DFT results

At the r2SCAN level, orthorhombic ZrSi2C3 (Imm2) (ε_biax = -3.6% in the (100) plane) shows a strain energy per atom of 48.80 meV/atom and a ⟨σ_∥⟩ (tension positive) of -18.48 GPa.
According to r²SCAN+D3(BJ), B2O3-II has a minimum optical phonon frequency ω_min at the Γ point (imaginary modes negative) of 293.8 cm^-1, an average electronic part of the relative permittivity of 2.895 and an orientationally averaged refractive index in the long-wavelength limit of 1.702. Measurements on B2O3 (amorphous) find a refractive index of 1.48.
According to MN12-L, tetragonal potassium tantalum nitride KTaN2 (I-42d) has a calculated E_g (direct) of 2.642 eV. When KTaN2 (Pbca) is measured, the band gap is 2.5 eV (powder, diffuse reflectance).
At the PBEsol level, orthorhombic intermetallic RuCu3 (Cmmm) (remark: without LO-TO splitting) shows a maximum zone-center phonon frequency (no LO-TO splitting) of 273 cm^-1.
At the HSE06 level, trigonal Mg2Hg4Se5Te (P3m1) shows a cell volume per atom of 29.5 Å^3/atom.
At the LDA level, trigonal MgSc2GeO6 (P-3m1) (ε_biax = -0.8% in the (0001) plane) (remark: doubtful: the gap is so narrow that the bands may be crossed or inverted) shows a calculated band gap of 0.09 eV.
At the PET-OMAD-S (machine-learned potential) level, orthorhombic BeSnPAs (I212121) shows a formation energy of -0.19 eV per atom.
According to PBEsol, rhombohedral intermetallic ZrTaFeAl3 (R3m) has a magnetization M of 0.31 Bohr magnetons per atom.
According to PBEsol+DMFT, L12 TaRh3 (Pm-3m) (-2.4% uniaxial strain along [110]) has a calculated band gap of 0.00 eV.
At the r²SCAN+rVV10 level, tetragonal intermetallic Co2AgAl3 (P4/mmm) shows an average DOS within approximately ±0.2 eV of the Fermi level of 0.470 states/eV per atom, a polarization-averaged intraband plasma energy of 4.262 eV, a ħω_p,ab of 3.859 eV, a c-axis Drude plasma frequency of 4.971 eV, an orientation-averaged ρλ product of 13.49 10⁻¹⁶ Ω m² and an ab-plane ρ × λ of 14.99 10⁻¹⁶ Ω m².
At the HSE06 level, rhombohedral titanium tungsten carbide Ti2WC2 (R3m) shows a minimum optical phonon frequency ω_min at the Γ point (imaginary modes negative) of 134.5 cm^-1.
At the PET-OMAD-S (machine-learned potential) level, cubic copper indium germanide CuInGe (F-43m) shows a formation energy of 0.24 eV per atom.